Computed values

LiCaMgSiN3 (C2/m) by HSE06 hybrid DFT -> calculated Eg^dir 4.63 eV, calculated band gap in the presence of spin-orbit coupling 4.20 eV [experimental value: LiCaMgSiN3 (C2/m): band gap 4.6 eV (powder, doped, UV/vis reflectance edge)]
Ba3PtIn (C2/m) by r2SCAN meta-GGA -> minimum barium–platinum bond distance d_min 3.11 Å, minimum barium–indium bond distance d_min 3.55 Å